Calculated properties

With PET-OMat-S (machine-learned potential), we obtain for Bi1 Nb1 Ti1 (space group P4/nmm) a bulk modulus B of 115 GPa.

As measured, Mg2GeO4 (Pnma) has a bulk modulus of 124.6 GPa (powder, synchrotron XRD in a diamond-anvil cell). Calculations on Mg2GeO4 (space group C2/m) with DFT (PBEsol) yield a bulk modulus B of 148 GPa.

Calculations on Co3PtAl4 (space group Pmmm) with hybrid DFT (HSE06) yield a bulk modulus B of 201 GPa.

With PET-MAD-S 1.6 (machine-learned potential), we obtain for B4 Hf2 Nb1 (space group Immm) a bulk modulus B of 192 GPa.

With DFT (r2SCAN), we obtain for La1 Ru1 Si1 Sn1 (space group P21/m) a bulk modulus B of 107 GPa.

With DFT (PBEsol), we obtain for NiWSb2 (space group P63/mmc) a bulk modulus B of 145 GPa.

With PET-OMat-S (machine-learned potential), we obtain for CsHgAlCl6 (space group P312) a bulk modulus B of 16 GPa.

Calculations on Cd6 Mn1 Te7 (space group R3m) with MACE-MPA-0 (machine-learned potential) yield a bulk modulus B of 35 GPa.

With rVV10, we obtain for C26H8I2F14N2O4 (space group P-1) a bulk modulus B of 14 GPa.

With DFT (r2SCAN), we obtain for MgSnC2N4 (space group R-3m) a bulk modulus B of 78 GPa.

Calculations on Zr2TiNi2Si3 (space group Cmc21) with MACE-MPA-0 (machine-learned potential) yield a bulk modulus B of 152 GPa.

With MACE-MPA-0 (machine-learned potential), we obtain for Ba1 Bi1 Se3 (space group P-1) a bulk modulus B of 39 GPa.